First-principles data

zinc-blende BP (F-43m) | PBEsol (remark: without LO-TO splitting) | maximum zone-center phonon frequency (no LO-TO splitting) 810 cm^-1; vs measured: highest zone-centre phonon = 794 cm⁻¹ (zinc blende, 300 K, Raman scattering)
silver subfluoride (Ag2F), [1-100] axis strained uniaxially by -1% | r2SCAN (remark: without LO-TO splitting) | maximum zone-center phonon frequency (no LO-TO splitting) 262 cm^-1
TiTaRu2 (P4/mmm) | PBEsol (remark: without LO-TO splitting) | maximum zone-center phonon frequency (no LO-TO splitting) 278 cm^-1
CaPb3 (Pm-3m) | PBEsol (remark: without LO-TO splitting) | maximum zone-center phonon frequency (no LO-TO splitting) 154 cm^-1
Al3AsSb2 (I-4m2) | PBEsol (remark: without LO-TO splitting) | maximum zone-center phonon frequency (no LO-TO splitting) 350 cm^-1
TiPtCoAl (P4mm) | PBEsol (remark: without LO-TO splitting) | maximum zone-center phonon frequency (no LO-TO splitting) 398 cm^-1
MgCdTe2 (P-4m2) | PBEsol (remark: without LO-TO splitting) | maximum zone-center phonon frequency (no LO-TO splitting) 255 cm^-1
hexagonal lanthanum oxysulfide, P = 4 GPa | PBEsol (remark: without LO-TO splitting) | maximum zone-center phonon frequency (no LO-TO splitting) 414 cm^-1
CsCl-type RuSi (Pm-3m) | PET-OMAD-S (machine-learned potential) (remark: without LO-TO splitting) | maximum zone-center phonon frequency (no LO-TO splitting) 241 cm^-1
alpha-Ti (P63/mmc), +1.6% biaxial strain in the (0001) plane | MEAM (force field) (remark: without LO-TO splitting) | maximum zone-center phonon frequency (no LO-TO splitting) 255 cm^-1
AlB2-type magnesium diboride | PET-OMAD-S (machine-learned potential) (remark: without LO-TO splitting) | maximum zone-center phonon frequency (no LO-TO splitting) 748 cm^-1
HfTiC2 (I41/amd) | PET-OMAD-S (machine-learned potential) (remark: without LO-TO splitting) | maximum zone-center phonon frequency (no LO-TO splitting) 633 cm^-1
lead titanate (P4mm), +1.5% isotropic strain within the (001) plane | PBEsol (remark: without LO-TO splitting) | maximum zone-center phonon frequency (no LO-TO splitting) 609 cm^-1; vs measured: unstrained PbTiO3 (tetragonal perovskite, P4mm): highest zone-centre phonon = 626.8 cm⁻¹ (ceramic, 300 K, unpolarised Raman)
Heusler YCu2In (Fm-3m) | LDA (remark: without LO-TO splitting) | maximum zone-center phonon frequency (no LO-TO splitting) 199 cm^-1
NaCl-type cesium hydride | PBE (remark: without LO-TO splitting) | maximum zone-center phonon frequency (no LO-TO splitting) 353 cm^-1
rock-salt NaF (Fm-3m) | PBE (remark: without LO-TO splitting) | maximum zone-center phonon frequency (no LO-TO splitting) 229 cm^-1; vs measured: highest zone-centre phonon = 250.5 cm⁻¹
Ag2CuIn (I-4m2) | PBEsol (remark: without LO-TO splitting) | maximum zone-center phonon frequency (no LO-TO splitting) 176 cm^-1
TiTaNb2C4 (P4/mmm) | PBEsol (remark: without LO-TO splitting) | maximum zone-center phonon frequency (no LO-TO splitting) 618 cm^-1
cadmium diarsenide (I4122), P = 1.5 GPa | PBEsol (remark: without LO-TO splitting) | maximum zone-center phonon frequency (no LO-TO splitting) 258 cm^-1
anatase titanium dioxide (I41/amd), P = 3 GPa | PBEsol (remark: without LO-TO splitting) | maximum zone-center phonon frequency (no LO-TO splitting) 632 cm^-1; vs measured: TiO2 (anatase, I41/amd) at ambient pressure: highest zone-centre phonon = 639 cm⁻¹ (powder, Raman)
TaW3 (Pm-3m) | MACE-MPA-0 (machine-learned potential) (remark: without LO-TO splitting) | maximum zone-center phonon frequency (no LO-TO splitting) 151 cm^-1
AuAgLi2 (Fm-3m) | PBEsol (remark: without LO-TO splitting) | maximum zone-center phonon frequency (no LO-TO splitting) 403 cm^-1
rock-salt zirconium nitride, -1% isotropic strain within the (001) plane | PBEsol (remark: without LO-TO splitting) | maximum zone-center phonon frequency (no LO-TO splitting) 529 cm^-1
B2 RuGa, +1% isotropic strain within the (110) plane | LDA (remark: without LO-TO splitting) | maximum zone-center phonon frequency (no LO-TO splitting) 232 cm^-1
strontium nitride hydride (R-3m) | PET-OMAD-S (machine-learned potential) (remark: without LO-TO splitting) | maximum zone-center phonon frequency (no LO-TO splitting) 715 cm^-1
Y3PbC (Pm-3m) | PET-OMAD-S (machine-learned potential) (remark: without LO-TO splitting) | maximum zone-center phonon frequency (no LO-TO splitting) 389 cm^-1
ZrHf3N4 (Pm-3m) | PW91 (remark: without LO-TO splitting) | maximum zone-center phonon frequency (no LO-TO splitting) 512 cm^-1
rock-salt sodium bromide | rSCAN (remark: without LO-TO splitting) | maximum zone-center phonon frequency (no LO-TO splitting) 142 cm^-1; vs measured: NaBr (Fm-3m): highest zone-centre phonon = 135 cm⁻¹ (film, far-infrared transmission)
Ta2CoNi (Pmmm) | PBEsol (remark: without LO-TO splitting) | maximum zone-center phonon frequency (no LO-TO splitting) 229 cm^-1
PbMg2N2 (P-3m1) | PBEsol (remark: without LO-TO splitting) | maximum zone-center phonon frequency (no LO-TO splitting) 464 cm^-1
AuCuAl2 (P3m1) | r2SCAN (remark: without LO-TO splitting) | maximum zone-center phonon frequency (no LO-TO splitting) 347 cm^-1
boron arsenate (I-4), at the lattice parameters of BPO4 | PET-OMAD-S (machine-learned potential) (remark: without LO-TO splitting) | maximum zone-center phonon frequency (no LO-TO splitting) 948 cm^-1